Computed values

tetragonal Ca3SnSe4 [P4/mmm] was studied in HSEsol, where its calculated lowest direct band-gap energy E_dir equals 0.599 eV. hexagonal Mg3BN3 (magnesium boron nitride) [P6_3/m] (external pressure of 3 GPa) was studied in DSH, where its calculated lowest direct band-gap energy E_dir equals 4.379 eV. Within PBEsol, rhombohedral CsRbK2CdAs2 [R3m] is found to have a calculated lowest direct band-gap energy E_dir of 0.728 eV. Measurements on BN (hexagonal (h-BN), P63/mmc) find a smallest direct gap of 6.4 eV (film, 300 K, photocurrent spectroscopy). h-BN [P63/mmc] (-1.2% biaxial strain in the (0001) plane) was studied in TASK, where its calculated lowest direct band-gap energy E_dir equals 6.365 eV. orthorhombic LiHfNO [Pmmn] was studied in BLYP, where its calculated lowest direct band-gap energy E_dir equals 1.982 eV. Within HSE06, rhombohedral GaAsO3 [R3m] is found to have a calculated lowest direct band-gap energy E_dir of 5.241 eV and a direction-averaged hole mass mh (harmonic mean) of 1.984 m_0. CdZnS2 [P-4m2] (-0.8% uniaxial strain along [001]) was studied in DSH, where its calculated lowest direct band-gap energy E_dir equals 2.989 eV. orthorhombic MgCdO2 [Pmmn] (constrained to the MgZnO2 lattice) was studied in r2SCANh, where its calculated lowest direct band-gap energy E_dir equals 4.059 eV. monoclinic Ca3Al2As4 [C2/c] (-1.2% biaxial strain parallel to (010)) was studied in DSH, where its calculated lowest direct band-gap energy E_dir equals 1.834 eV. Si2CN4 [Aea2] (+1% biaxial strain in the (001) plane, other dimensions held) was studied in SCAN0, where its calculated lowest direct band-gap energy E_dir equals 6.913 eV. trigonal MgHg2Zn3Te6 [P3m1] (uniaxial [0001] strain of -3.6%, laterally clamped) was studied in HSE06, where its calculated lowest direct band-gap energy E_dir equals 1.321 eV, its elastic strain energy equals 11.07 meV atom⁻¹ and its uniaxial normal stress (compression negative) equals -3.151 GPa. Within DD-PBE0, trigonal Rb2LiIrBr6 [P-3m1] is found to have a calculated lowest direct band-gap energy E_dir of 4.336 eV.